DFT results

## Al4AsSb3 in Pmm2
HSE06 results
remark: doubtful
harmonic average of the effective mass of holes over crystal directions: 0.223 mₑ

## Na2CdGeSe2S2 in C2
DD-RSH-CAM results
calculated electronic band gap: 3.3 eV

## W3Ta8Mo in Immm, at 16 GPa
HSE06 results
remark: without LO-TO splitting
highest optical phonon frequency at Γ: 242 cm^-1

## HfVSi in P4/nmm
WC results
DOS near EF (about ±0.2 eV): 0.451 states/eV per atom

## BeCd3Te3Se in R3m
HSE06 results
volumetric mass density: 5.586 g cm⁻³
average nearest-neighbor distance ⟨dNN⟩: 2.517 Å
a-axis length: 8.825 Å
lattice constant c: 10.69 Å
average distance from Se to the nearest atom: 2.279 Å
average distance from Te to the nearest atom: 2.489 Å

## AlHfPtPd in F-43m
r²SCAN+D3(BJ)-ATM results
ΔEf: -1.0 eV atom⁻¹

## MoNi2Si2 in P4/mbm
PET-OMat-S (machine-learned potential) results
lowest optical phonon frequency at Γ (imaginary shown as negative): 78.67 cm^-1

## Cs3FI2 in P-3m1
BLYP results
ΔEf: -2.0 eV atom⁻¹

## GeSnSSe in Cm
HSE06 results
remark: doubtful: it relaxed to a cell whose proportions differ from the given one's by over 8%
electron effective mass: 0.26 mₑ

## TaCu in P-6m2
HSE06 results
cell volume per atom: 15 A^3/atom

## CaCd2Zn2Se5 in R3m
r2SCAN results
electron effective mass: 0.13 mₑ

## Zn4S3Te in R3m, -4.5% uniaxial strain along [0001]
vdW-DF3-opt2 results
calculated lowest direct band-gap energy E_dir: 0.415 eV

## YScAu2Ge2 in P3m1, under biaxial strain of +0.8% in the (0001) plane
PET-OMat-S (machine-learned potential) results
remark: without LO-TO splitting
highest optical phonon frequency at Γ: 220 cm^-1

## L12 CrPt3 in Pm-3m
PBEsol results
cell volume per atom: 14 A^3/atom
measured: volume 14.52 Å³/atom (diffraction)

## La2PdIrIn4 in Amm2
optB88-vdW results
remark: doubtful: it includes the strain energy of another functional's geometry
ΔEf: -0.6 eV atom⁻¹

## Sr4SSe3 in P4/mmm
PBEsol results
remark: doubtful
electron effective mass: 0.38 mₑ

## Fr2CsAgF6 in Fm-3m
HSE06 results
DOS near EF (about ±0.2 eV): 0.919 states/eV per atom

## LiCuGa2Se2S2 in C2
PBEsol results
harmonic average of the effective mass of holes over crystal directions: 0.459 mₑ
Voigt–Reuss–Hill shear modulus: 26.88 GPa
aggregate Young's modulus Y (VRH): 70.22 GPa
highest phonon frequency at q = 0 for the cell used in the calculation: 433.1 cm^-1
mixing energy relative to LiCuGa2Se4 and LiCuGa2S4 in the I-42m structure: 1.528 meV/atom
Poisson's ratio (Hill): 0.306

## rutile magnesium fluoride
PBEsol results
lowest optical phonon frequency at Γ (imaginary shown as negative): 83.42 cm^-1
average κL at 300 K: 20.13 W/(m K)
κph(300 K) perpendicular to the c axis: 16.68 W/(m K)
κL along the c axis at 300 K: 27.02 W/(m K)
orientation-averaged phonon thermal conductivity at 300 K for isotopically pure material: 20.41 W/(m K)
measured: thermal conductivity 0.151 W/(cm K) (293 K), thermal conductivity 21 W/(m K) (single crystal, in the basal plane), thermal conductivity 30 W/(m K) (single crystal, along c)

## InGeSb in P63mc, with the lattice vectors of InSnSb
r2SCAN results
lowest optical phonon frequency at Γ (imaginary shown as negative): 27.79 cm^-1

## Nb5Fe in P4/mmm
BLYP results
remark: doubtful
magnetic moment per atom: 0.1 Bohr magnetons per atom

## Cu4Si2S4TeSe in Cm
SevenNet-0 (machine-learned potential) results
Voigt–Reuss–Hill shear modulus: 19.72 GPa
aggregate Young's modulus Y (VRH): 53.72 GPa
highest phonon frequency at q = 0 for the cell used in the calculation: 492.6 cm^-1
mixing energy relative to Cu2SiS2Se and Cu2SiS2Te in the Imm2 structure: 2.013 meV/atom
Poisson's ratio (Hill): 0.362
isotropic aggregate VP: 4.497 km s⁻¹

## CsKC8N6 in Cm
AM05 results
ΔEf: 0.2 eV atom⁻¹

## BaCuZnAl in R3m
PBEsol results
DOS near EF (about ±0.2 eV): 0.583 states/eV per atom
Fermi-surface average of vF: 4.619 10⁵ m/s
Voigt–Reuss–Hill shear modulus: 23.29 GPa
aggregate Young's modulus Y (VRH): 60.41 GPa
c11: 119.3 GPa
c12: 36.75 GPa